Simulation summary

Within BLYP, a sheet of InBr3 (remark: without LO-TO splitting) is found to have a highest zone-center phonon frequency of 202 cm⁻¹.

Within rev-vdW-DF2, ReMoSe₄ (R3m, #160) (lattice parameters set to MoReS₄ values) is found to have a mean distance to the nearest neighbour of 2.507 Å and a mean distance from the Se site to its 3 nearest neighbours of 2.509 Å.

sodium iron arsenide (P4/nmm, #129) (biaxially strained by -1.2% in the (001) plane) was studied in GGA-PBE, where its calculated band gap equals 0.00 eV.

CoSc₂SiN₄ (P6̄m2, #187) was studied in SevenNet-l3i5 (machine-learned potential), where its formation energy equals -0.82 eV per atom.

In₂Cu (P3̄m1, #164) was studied in GGA-PBEsol, where its lattice constant a equals 3.322 Å, its lattice constant c equals 6.295 Å, its density equals 8.095 g/cm³, its mean distance to the nearest neighbour equals 2.689 Å, its shortest distance from In to its first shell of neighbours equals 2.689 Å and its longest distance from In to its first shell of neighbours equals 2.689 Å.

Within GW (G₀W₀@PBE), orthorhombic stannous selenide (Pnma, #62) ((100) in-plane biaxial strain of +2.4%, no out-of-plane cell relaxation) is found to have a calculated smallest direct gap of 1.213 eV. Measurements on unstrained SnSe (orthorhombic (GeS-type, Pnma)) find a smallest direct gap of 1.07 eV (single crystal, 20 K, photoreflectance).

Within revPBE, Au₃NbLi₄O₈ (C2/m, #12) is found to have a density of states within about 0.4 eV of the Fermi level of 0.332 states/eV per atom.

Within GGA-PBE, niobium monoarsenide (I4₁md, #109) is found to have a bulk modulus of 162 GPa. As measured, it has a bulk modulus of 180 GPa (tetragonal, high-pressure XRD).

Within GGA-PBEsol, PbHfBa₂O₆ (P4/mmm, #123) is found to have a density of 8.377 g/cm³, a mean distance to the nearest neighbour of 2.260 Å, a lattice constant a of 4.220 Å, a lattice constant c of 8.420 Å and a mean distance from the Hf site to its 4 nearest neighbours of 2.075 Å.

CoNi5O6 (P-3m1) (+2.4% biaxial strain in the (0001) plane, other dimensions held) was studied in AM05, where its density of states within about 0.4 eV of the Fermi level equals 0.444 states/eV per atom, its spin polarisation near the Fermi level equals -41.34 %, its largest spin moment on one atom equals 2.332 μB, its energy relative to the unstrained cell equals 13.30 meV/atom and its mean in-plane stress, positive in tension equals 10.08 GPa.

Within r2SCAN+rVV10, a 2D form of NbTaPdS₆ (+4% in-plane biaxial strain) is found to have an electron affinity of 5.82 eV.

Within MACE-MPA-0 (machine-learned potential), Pb₃Sr (Pm3̄m, #221) is found to have a bulk modulus of 31 GPa.

Within GGA-PBEsol, InGa5N6 (P3m1) is found to have a formation energy of -0.47 eV per atom.

WTaO₄ (I4₁md, #109) was studied in r²SCAN (remark: doubtful: it includes the strain energy of another functional's geometry), where its formation energy equals -2.45 eV per atom.

Within GGA-PBEsol, ordered W₀.₅Mo₀.₅O₃ (I4/mmm, #139) (under 5 GPa) is found to have a change in volume of -2.063 %.

Within WC, TeMoN2Br2 (P-6m2) (remark: doubtful) is found to have a density of states within about 0.2 eV of the Fermi level of 0.474 states/eV per atom and a largest spin moment on one atom of 0.004 μB.

VZrSr₂O₆ (P4/mmm, #123) was studied in LAK, where its density of states at the Fermi level equals 0.173 states/eV per atom, its spin polarisation near the Fermi level equals 100 % and its largest spin moment on one atom equals 1.002 μB.

Heusler InAu₂Y was studied in MACE-MPA-0 (machine-learned potential), where its lowest optical phonon at the zone centre (negative if imaginary) equals 59.64 cm⁻¹.

Within SevenNet-0 (machine-learned potential), TiCo2Al (P4/mmm) (-2.4% uniaxial strain along [001]) (remark: without LO-TO splitting) is found to have a highest zone-center phonon frequency of 348 cm⁻¹.

Within LDA, ilmenite magnesium titanium trioxide (under 2.5 GPa) (remark: doubtful) is found to have a hole mass (harmonic mean over directions) of 2.113 m_e.

w-BN (P63mc) was studied in PET-OMat-S+D3(BJ) (machine-learned potential), where its shear modulus (Hill average) equals 387.4 GPa, its Young's modulus (Hill average) equals 866.5 GPa, its elastic constant C11 equals 942.7 GPa, its elastic constant C12 equals 157.6 GPa, its elastic constant C13 equals 32.04 GPa and its elastic constant C33 equals 1075 GPa. When BN (cubic, F-43m) is measured, the shear modulus is 405 GPa (polycrystal, 298 K). When BN (hexagonal, P63/mmc) is measured, the Young's modulus is 33.8 GPa (ceramic, 298 K, hot-pressed, perpendicular to pressing direction).

Within r2SCAN+D3(BJ), AuLa₄LiO₈ (Cmmm, #65) (+4.5% [001] uniaxial strain) is found to have a mean electron effective mass of 1.23 electron masses.

A 2D form of ordered In₀.₅Ga₀.₅S was studied in HSE06, where its electron affinity equals 4.11 eV.

Lu2InGaO6 (P-3m1) (on the lattice of Sc2InGaO6) was studied in vdW-DF-C09, where its hole mass (harmonic mean over directions) equals 0.642 m_e.

Within SevenNet-l3i5+D3(BJ) (machine-learned potential), Sn4S7Se (P3m1) is found to have a formation energy of -0.51 eV per atom.

Within GGA-PBE, MoSc₂N₂O₂ (P6̄m2, #187) (under 2.5 GPa) is found to have a net magnetic moment of 0.09 μB per atom.

Within PET-OMat-S (machine-learned potential), AgNaCl₂ (P3m1, #156) is found to have a formation energy of -1.26 eV per atom.

Within SevenNet-l3i5+D3(BJ) (machine-learned potential), Al₂ScLaO₆ (R32, #155) (remark: without LO-TO splitting) is found to have a highest zone-center phonon frequency of 751 cm⁻¹.

rock-salt yttrium monoselenide was studied in r²SCAN, where its volume equals 23.9 Å³ per atom. In experiments on it, the volume is 23.76 Å³/atom (diffraction).

Within PBE+D3(BJ), CuBiSe2 (Pmmn) (+1.6% biaxial strain in the (010) plane) is found to have a lattice constant a of 4.008 Å, a lattice constant b of 4.069 Å, a lattice constant c of 11.43 Å, a density of 7.667 g/cm³, a mean distance to the nearest neighbour of 2.691 Å and a shortest distance from Bi to its first shell of neighbours of 2.973 Å.

NiCoMn₂Ge₂ (P6̄m2, #187) was studied in MACE-MPA-0 (machine-learned potential), where its lowest optical phonon at the zone centre (negative if imaginary) equals 50.98 cm⁻¹.

tetragonal potassium metaniobate (biaxially strained by +2.25% in the (001) plane) was studied in LDA, where its volume equals 12.8 Å³ per atom. As measured, unstrained KNbO3 (P4mm) has a volume of 12.98 Å³/atom (diffraction).